MnPt7 (space group I4/mmm), Mg at the Mn position (MgMn), 1 in every 4 substituted by r²SCAN → lattice constant a 5.558 Å, lattice constant c 7.860 Å, mean distance from the doped site to its 12 nearest neighbours 2.785 Å, change in volume per atom 0.098 %
D019 Mn3Ge, Ir at the Ge position (IrGe), 1 in every 6 substituted by r²SCAN → lattice constant a 5.409 Å, lattice constant c 4.385 Å, mean distance from the doped site to its 12 nearest neighbours 2.713 Å, change in volume per atom -1.191 %
Au9CuIn2 (space group P4/mmm), Co at the Au position (CoAu) (site 4 of 4), 1 in every 18 substituted by r²SCAN → lattice constant a 4.096 Å, lattice constant c 12.47 Å, mean distance from the doped site to its 12 nearest neighbours 2.835 Å, change in volume per atom -1.095 %
In2Ga2N3As (space group Cm) by r²SCAN → lattice constant a 13.41 Å, lattice constant b 3.434 Å, lattice constant c 6.243 Å
Ba2SrZn (space group P4mm) by r²SCAN → lattice constant a 4.103 Å, lattice constant c 11.07 Å, density 3.810 g/cm³, mean distance to the nearest neighbour 3.605 Å, shortest distance between two atoms 3.394 Å
Ti3InN2 (space group P63/mmc) by r²SCAN → lattice constant a 3.052 Å, lattice constant c 18.85 Å
Ti4AuC2As (space group P-6m2) by r²SCAN → lattice constant a 3.132 Å, lattice constant c 12.78 Å, density 7.456 g/cm³, mean distance to the nearest neighbour 2.288 Å, shortest distance between two atoms 2.135 Å
platinum disulfide (space group Pbca) by r2SCAN+rVV10 → lattice constant a 5.434 Å, lattice constant b 5.519 Å, lattice constant c 8.002 Å, density 7.174 g/cm³, mean distance to the nearest neighbour 2.182 Å, mean spacing of the layers 4.001 Å [experimental value: PtS2 (P-3m1): density = 7.66 g/cm³ (298 K)]
C54 TiGe2 (space group Fddd) by r²SCAN → lattice constant a 5.044 Å, lattice constant b 8.623 Å, lattice constant c 8.736 Å, density 6.752 g/cm³, mean distance to the nearest neighbour 2.618 Å, shortest distance between two atoms 2.618 Å [experimental value: a = 8.611, b = 5.031, c = 8.789 Å (powder XRD, on the paper's own axes), density = 6.69 g/cm³ (TiSi2 type, X-ray)]
Cu2STe (space group I-42d) by r²SCAN → lattice constant a 5.500 Å, lattice constant c 10.97 Å, density 5.741 g/cm³, mean distance to the nearest neighbour 2.311 Å, shortest distance between two atoms 2.233 Å
W4Mo2C3 (space group Cm) by r²SCAN → lattice constant a 5.229 Å, lattice constant b 9.038 Å, lattice constant c 4.744 Å
AgIn6Au5Sn3 (space group P1) by GGA-PBEsol → lattice constant a 4.589 Å, lattice constant b 8.006 Å, lattice constant c 10.38 Å